Calculated properties

PBEsol predicts that tetragonal silver gallium sulfide has a bulk modulus of 72 GPa. Experimentally, it has a bulk modulus of 60 GPa (chalcopyrite). r2SCAN+rVV10 predicts that a neutral vacant tungsten site in KTaWO6 [Ima2] (tungsten-rich environment) has a formation energy E_f of 13.9 eV. r2SCAN gives shandite-type Rh3Tl2S2 a crystal density of 9.87 g/cm^3, an energy above the convex hull of competing phases of -23 meV per atom, an energy of cohesion of 4.18 eV per atom and a total DOS at the Fermi energy of 0.58 per eV per atom. HSE06 predicts that AsPO4 [Pnma] has a calculated Eg of 6.5 eV. r2SCAN predicts that a (011) slab of ErNiIr [Imma] (NM calculation) has a surface energy σ of 2.0 J m⁻². r2SCAN predicts that Cu2Au5In [I4/mmm] has an atomic volume of 17 Å³ per atom. r2SCAN gives Hf4BN3 [Pm-3m] an atomic volume of 12 Å³ per atom. r2SCAN+rVV10 predicts that a (130) slab of Ba2CdAs2 [Cmc21] has a CBM depth below vacuum (semi-local functional) of 2.07 eV and a semilocal ionization energy of 2.95 eV. r2SCAN gives a (331) slab of L21 Co2HfAl a WF of 3.9 eV. r2SCAN+rVV10 predicts that GeNbTe6 [P-1] has a net spin moment of 0.0 μB per atom. r2SCAN+rVV10 predicts that Sc4GeTe3 [Cmmm] has a crystal density of 5.45 g/cm^3, an energy above the convex hull of competing phases of 13 meV per atom, an energy of cohesion of 4.84 eV per atom and a total DOS at the Fermi energy of 0.48 per eV per atom. r2SCAN+rVV10 gives a (02-21) slab of HfNi3 [R-3m] (NM calculation) a WF of 4.5 eV. r2SCAN+U predicts that ZnNiAl4O8 [F-43m] has a formation enthalpy of -2.9 eV per atom. r2SCAN+U predicts that RaNiO3 [P63/mmc] has a bulk modulus of 95 GPa. r2SCAN predicts that In24MoSi23O72 [C2] (remark: the magnetic order is undecided) has a net spin moment of 0.0 μB per atom. r2SCAN gives CuNiSe2 [P-1] a calculated Eg of 0.0 eV. a Pourbaix diagram (r2SCAN+rVV10, with tabulated energies of ions and oxides) predicts that GeAsTe2 [P4/mmm] (pH: 7) has a Pourbaix decomposition energy at pH 7 and 1.23 V of 4.45 eV per atom, a fraction of non-O, non-H atoms dissolved or released as gas at pH 7 and 1.23 V of 100 % and a volume ratio of oxygen-containing solid products to the parent phase at pH 7 and 1.23 V of 0.0. r2SCAN predicts that AlTa2O6 [P42/mnm] has a G of 131 GPa and a tensile modulus of 336 GPa. r2SCAN predicts that Sc5HfC4 [C2/m] has a maximum on-site magnetic moment of 0.09 μB, a magnetic polarization J of 0.08 T and an absolute spin polarisation at the Fermi level of 33 %. LDA predicts that Zr2CTe [P63/mmc] has a weighted surface energy of the Wulff shape of 1.60 J m⁻², a Wulff area ratio A_{hkl}/A_total for the dominant form of 34 %, a flatness of the crystal's equilibrium form of 1.175, an elongation of the Wulff shape of 1, a particle sphericity from the Wulff construction of 0.94 and an E_form (5 nm NP) of -0.810 eV per atom. r2SCAN+rVV10 predicts that TaV3Te8 [P-6m2] (remark: the magnetic order is undecided) has a maximum on-site magnetic moment of 1.29 μB, a magnetic polarization J of 0.07 T, an absolute spin polarisation at the Fermi level of 10 % and an energy of the lowest non-ferromagnetic order relative to the ferromagnetic state of -2 meV per magnetic atom. r2SCAN predicts that a (100) slab of gold diantimonide [C2/c] (slab: large) has an E_ads of COOH (r2SCAN) of -0.60 eV, an E_ads of HCOO (r2SCAN) of -1.01 eV and a r2SCAN adsorption energy difference (COOH minus HCOO) of 0.406 eV. r2SCAN predicts that CaSc4Au5 [P4/mmm] has a net spin moment of 0.0 μB per atom. r2SCAN predicts that NaBaYF6 [P3] has an energy gain upon hole self-trapping of 1.73 eV and a position of the hole polaron level relative to the valence band edge of 4.45 eV. r2SCANh gives Zn11BeW12O48 [C2] a calculated Eg of 4.2 eV. r2SCAN+rVV10 predicts that KCdSb [P63/mmc] has a net spin moment of 0.0 μB per atom. r2SCAN gives Cu2ZnSiTe2S2 [C2] an atomic volume of 22 Å³ per atom. r2SCAN predicts that CuZn2GaS4 [I-42m] (remark: no self-trapped carrier was found) has an energy gain upon hole self-trapping of 0.00 eV. r2SCAN gives Ba2La2O5 [Pnma] a formation enthalpy of -3.2 eV per atom. r2SCAN+rVV10 gives CaAgZn [C2/m] a net spin moment of 0.0 μB per atom. r2SCAN predicts that φ-Mn3Al10 has an atomic volume of 15 Å³ per atom. r2SCAN predicts that MnCo2Al4 [I4/mmm] has a net spin moment of 0.2 μB per atom.